Simulation summary

Compound  Symmetry  System  Theory  Remark  Result  experiment
Rh2SiGe  Pmc21, orthorhombic  SL with (m, n) = (3, 3)  PBEsol  -  ΔEf -0.74 eV per atom  -
IrPd  Pmmn  2 + 2 superlattice  PBEsol  -  ΔEf 0.06 eV per atom  -
ScBiSe2Te  -  2D sheet, bilayer, one layer rotated by 180°, Te over deeper-lying Se  HSE06  -  theoretical lowest direct bandgap 0.256 eV  -
FeCoPdNi  R3m, rhombohedral  -  PBE  -  net spin moment 1.35 μB/atom  Fe0.25Co0.25Ni0.25Pd0.25 (alloy, Fm-3m): saturation moment per atom 1.478 μB (magnetization isotherm at 50 K)
CeYCu2Zn2P4  Pm, monoclinic  SL with (m, n) = (1, 1)  r2SCAN  -  net spin moment 0.09 μB/atom  -
Mn6InGaC2  Fm-3m  1 + 1 superlattice  PBEsol  -  cell volume per atom 11.1 A^3/atom  -
tin(IV) sulfide  -  2D sheet  LDA  -  theoretical E_gap 1.38 eV  -
tungsten disulphide  -  2D sheet, bilayer, one layer rotated by 180°, S directly above W  rev-vdW-DF2  -  ionization potential 5.46 eV  -
HfVO4  Cmmm, orthorhombic  SL with (m, n) = (1, 1)  PBEsol  -  ΔEf -2.84 eV per atom  -
AuNiPdIn  P3m1, trigonal  -  WC  doubtful  density of states N(E) averaged over approximately EF ± 0.4 eV 0.871 states/eV per atom  -
HgZnSeTe  Pmm2, orthorhombic  -  RPBE  doubtful: it includes the strain energy of another functional's geometry  ΔEf -0.25 eV per atom  -
HfMoCN  P3m1  1 + 1 superlattice  PBE  -  cell volume per atom 11.5 A^3/atom  -
KLaRu2O6  P4/mmm, tetragonal  -  PBEsol  doubtful  largest local spin magnetic moment μ_spin 0.189 Bohr magnetons  -
boron phosphide  -  2D sheet, bilayer, parallel stacking, B over B  LDA  -  interlayer binding energy Eb of the two sheets 0.115 J m-2  -
Co2Pd2GeSi3  Pm, monoclinic  -  PBEsol  -  ΔEf -0.58 eV per atom  -
In2TeSe  -  sheet, two layers, turned 180°, Se over In  PBE+D3(BJ)  doubtful  electron affinity χ 4.24 eV  -
ZnGeAsP  I212121  1 + 1 superlattice  mBJ  -  electron effective mass 0.25 m_e  -
PtSSe  -  2D sheet, bilayer, parallel stacking, S over S  PBE  doubtful  ionization potential 4.59 eV  -
indium monosulfide  -  2D sheet, 2L, θ = 180°, S atop S  revPBE  -  ionization potential 6.12 eV  -
KAgTa2O6  P4/mmm, tetragonal  SL with (m, n) = (1, 1)  PBE  -  cell volume per atom 12.9 A^3/atom  -
Co2Ni2SiGe3  P1, triclinic  SL with (m, n) = (2, 2)  MACE-MPA-0 (machine-learned potential)  -  cell volume per atom 13.1 A^3/atom  -
tungsten diselenide  -  2D sheet, bilayer, 0° twist, Se at the hollow site  LDA  doubtful  ionization potential 5.16 eV  -
BaSrHfSnO6  F-43m, cubic  SL with (m, n) = (1, 1)  PBE  -  electron effective mass 0.35 m_e  -
PtAg4  R-3m  -  PET-OMat-S (machine-learned potential)  -  K0 112 GPa  -